Calculated properties

Q: What does LDA give for a 2D form of ordered CdS0.5Se0.5?
A: The calculated energy band gap is 0.33 eV.

Task: estimate the LDA result for ScPb2SbO6 (Fm-3m) (-1.5% biaxial strain in the (111) plane) (remark: doubtful: the cells may differ in a second way, such as a distortion that only some of them made, so their differences needn't come from the stated change).
Answer: calculated energy band gap 2.68 eV

Q: What does PBEsol+U give for NiO (R-3m)?
A: The calculated energy band gap is 3.25 eV.
Experiment gives it a band gap of 4.0 eV (powder, O K-edge x-ray emission and absorption).

Task: estimate the PBEsol result for MoCo3 (Pm-3m, #221).
Answer: calculated energy band gap 0.00 eV

Task: estimate the PBE result for LuScO3 (I4/mcm) (on the lattice of BiScO3).
Answer: calculated energy band gap 2.26 eV

Task: estimate the HSE06 result for hexagonal InGaO3 (P63/mmc).
Answer: calculated energy band gap 3.24 eV
Measurements on InGaO3 (β-Ga2O3 type, C2/m) find a band gap of 3.3 eV (approximate).

Q: What does r2SCAN+rVV10 give for Ti5AlI2 (I4/mmm, #139)?
A: The calculated energy band gap is 0.00 eV.

Q: What does PBEsol give for ordered W0.25Mo0.75Se0.5Te1.5 (P3m1, #156)?
A: The calculated energy band gap is 0.58 eV.

Q: What does PBEsol give for AlBO3 (R-3c) (on the lattice of GaBO3)?
A: The calculated energy band gap is 5.37 eV.

Task: estimate the GW (G₀W₀@PBE) result for 4H-SiC (P63mc) (started as P63mc (form 1)).
Answer: calculated energy band gap 3.06 eV
As measured, it has a band gap of 3.2 eV (4H, indirect).

Q: What does HSE06@PBE give for Ga3AlAs4 (Pmm2) (-2% biaxial strain in the (100) plane)?
A: The calculated energy band gap is 1.50 eV.
Experimentally, Ga0.75Al0.25As (alloy, F-43m) has a band gap of 1.81 eV (film, 300 K, direct, reflectivity).

Q: What does r2SCAN give for ordered SnSe0.5S1.5 (R-3m, #166)?
A: The calculated energy band gap is 1.07 eV.